BiFeO3 in R3c; GGA-PBEsol (remark: not the ground state); cell volume per atom: 11.5 Å³/atom; vs lab value: volume 12.46 Å³/atom (298 K, diffraction)